First-principles data

* monoclinic strontium aluminum oxide SrAl₄O₇ (#15), +2% axial strain in the [010] direction: rigid-ion Morse (force field) volume 12.6 Å3/atom; vs lab value: unstrained SrAl4O7 (C2/c): volume = 13.03 Å³/atom (diffraction)